PBE run on V4GaS8 (F-43m) finished: atomic volume = 18 Å3/atom [experimental value: volume 17.34 Å³/atom (diffraction)]
PET-OMat-S (machine-learned potential) run on cubic iron monoarsenide (Fm-3m, No. 225) (remark: not the ground state) finished: atomic volume = 15 Å3/atom [experimental value: FeAs (Pnma): volume 13.81 Å³/atom (diffraction)]
PBE run on orthorhombic O5SnW (Pmc21, No. 26), +1% (100) biaxial strain finished: atomic volume = 17 Å3/atom
SevenNet-l3i5 (machine-learned potential) run on rhombohedral ordered CdS0.5Se0.5 (R-3m, No. 166) finished: atomic volume = 22 Å3/atom